TiO2-II in Pbcn
functional: DFT-PBEsol
static dielectric constant: 66
experiment: TiO2 (rutile, P42/mnm): static permittivity = 173 (single crystal, along the principal crystal axis)

Ca3SiSe in Imma, ε_biax = -3% in the (001) plane
functional: DFT-PBEsol
lowest optical phonon at the zone centre (negative if imaginary): -67.71 cm⁻¹

ordered GaSb0.75P0.25 in P-43m, fixed Ga4As3P cell
functional: DFT-PBEsol
calculated band gap: 0.2 eV

Sb4PO4I in C2/m
functional: MACE-MPA-0 (machine-learned potential)
bulk modulus: 29 GPa

PtSbSe3 in C2/m, fixed PtSbTe3 cell
functional: rev-vdW-DF2
mean distance to the nearest neighbour: 2.643 Å
mean distance from the Se site to its first shell of neighbours: 2.863 Å

Ge2SnTiO6 in P4/mmm
functional: DFT-PBE
calculated smallest direct gap: 1.889 eV

PdCa4O6 in R-3c, -3.6% biaxial (0001) strain at constant perpendicular cell length
functional: DFT (r2SCAN)
hole mass (harmonic mean over directions): 1.785 m_e
energy relative to the unstrained cell: 31.53 meV/atom
mean in-plane stress, positive in tension: -11.57 GPa

wurtz-stannite Cu2MgSiSe4, -1.5% axial strain in the [100] direction
functional: DFT (r2SCAN)
volume: 22 Å³/atom
experiment: unstrained Cu2MgSiSe4 (Pmn21): volume = 21.98 Å³/atom (293 K, diffraction)

PbGe3SSe3 in Pm
functional: rev-vdW-DF2
formation energy: -0.3 eV/atom

LiBr in Fm-3m, on the lattice of LiCl
functional: DFT-PBEsol
mean electronic relative permittivity: 3.988
long-wavelength refractive index (mean over directions): 1.997
birefringence (extraordinary less ordinary index): 0.000
experiment: unstrained LiBr (NaCl structure, Fm-3m): electronic permittivity = 3.16 (290 K); unstrained LiBr (cubic, Fm-3m): refractive index = 1.784 (at 589 nm)

GaAlO3 in R3c, ε_biax = +2% in the (11-20) plane
functional: WC
calculated smallest direct gap: 3.642 eV
experiment: GaAlO3 (alloy, R-3c): band gap = 6.45 eV (film, XPS energy-loss onset)

InTlSSe in R3m
functional: DFT-PBEsol
density: 7.207 g/cm³
mean distance to the nearest neighbour: 2.807 Å
lattice constant a: 3.929 Å
lattice constant c: 22.25 Å
mean distance from the In site to its 6 nearest neighbours: 2.709 Å

MoSnS4 in P-6m2, ε_biax = -1.2% in the (0001) plane
functional: rev-vdW-DF2
lattice constant a: 3.345 Å
lattice constant c: 12.14 Å
density: 4.838 g/cm³
mean distance to the nearest neighbour: 2.499 Å
shortest distance from Sn to its first shell of neighbours: 2.544 Å
longest distance from Sn to its first shell of neighbours: 2.544 Å

ordered Ta0.5Nb0.5 in Cmmm, fixed TaMo cell
functional: DFT-PBEsol
transverse speed of sound in a polycrystal: 2.059 km/s
elastic Debye temperature: 273.1 K
experiment: unstrained Ta0.5Nb0.5 (alloy, Im-3m): Debye temperature = 261 K

VScSe2Te2 in P-6m2, ε_biax = -1% in the (0001) plane
functional: PBE+D3(BJ)
magnetic moment: 0.1 μB/atom

ordered In0.5Al0.5N in P3m1, under 6 GPa pressure
functional: GW (G0W0@LDA)
calculated smallest direct gap: 1.968 eV
experiment: In0.5Al0.5N (alloy, wurtzite, P63mc): optical gap = 2.56 eV (film, sputtered on sapphire, degenerate n-type 10^20-10^21 cm-3, Burstein-Moss shifted)

ZnMgPF in P-6m2
functional: PBE+D3
shear modulus (Hill average): 32.57 GPa
Young's modulus (Hill average): 85.64 GPa
elastic constant C11: 130.7 GPa
elastic constant C12: 78.64 GPa
elastic constant C13: 27.48 GPa

NbSiC2 in Cm
functional: DFT (LDA)
density of states within about 0.4 eV of the Fermi level: 0.266 states/eV per atom

CrVTi4C4 in C2/m, ε_biax = -2.4% in the (001) plane
functional: SevenNet-0 (machine-learned potential)
energy relative to the unstrained cell: 15.83 meV/atom
mean in-plane stress, positive in tension: -9.373 GPa

GeSi2O6 in C2, -1.2% axial strain in the [001] direction
functional: DFT-PBE
electron effective mass: 0.54 m_e

SnSi11 in C222
functional: PET-OMat-S (machine-learned potential)
lowest optical phonon at the zone centre (negative if imaginary): 21.83 cm⁻¹

CdCaOTe in Cmcm
functional: rev-vdW-DF2
density: 5.420 g/cm³
mean distance to the nearest neighbour: 2.476 Å
lattice constant a: 4.068 Å
lattice constant b: 14.21 Å
lattice constant c: 6.276 Å
mean distance from the Ca site to its 4 nearest neighbours: 2.800 Å

B1 RbF
functional: DFT (r2SCAN)
volume: 22 Å³/atom
experiment: volume = 22.43 Å³/atom (diffraction)

NiCo3Si8 in C2/m, -1% axial strain in the [010] direction
functional: DFT (LDA)
density of states within about 0.4 eV of the Fermi level: 0.281 states/eV per atom

MnBiSbTe4, sheet
functional: DFT (LDA)
ionization potential: 4.6 eV

SnRuPb2O6 in P4/mmm
functional: DFT (r2SCAN)
remark: doubtful
density of states within about 0.2 eV of the Fermi level: 0.199 states/eV per atom
largest spin moment on one atom: 1.436 μB

CuBaO2 in Cmcm
functional: LDA+U
density of states within about 0.2 eV of the Fermi level: 0.170 states/eV per atom

Mg2Sn2S3Se in Pm
functional: MACE-MPA-0 (machine-learned potential)
lowest optical phonon at the zone centre (negative if imaginary): 43.90 cm⁻¹

SnO, sheet, +1% biaxial strain in its plane
functional: DFT (LDA)
electron affinity: 3.3 eV

K2SeBr6 in Fm-3m, under 1 GPa pressure
functional: DFT (LDA)
volume: 27 Å³/atom
experiment: K2SeBr6 (Fm-3m) at ambient pressure: volume = 30.91 Å³/atom (diffraction)

Zn3S2Se in P3m1, ε_biax = -3% in the (0001) plane
functional: Stillinger-Weber (force field)
volume: 20 Å³/atom

Ni, ε_biax = -0.5% in the (111) plane
functional: DFT (r2SCAN)
density of states within about 0.2 eV of the Fermi level: 1.246 states/eV per atom
mean Fermi velocity: 3.509 10⁵ m/s
spin polarisation near the Fermi level: -77.30 %
largest spin moment on one atom: 0.738 μB
experiment: unstrained Ni (Fm-3m): ordered moment = 0.6 μB (for Ni, reduced to saturation at 0 K)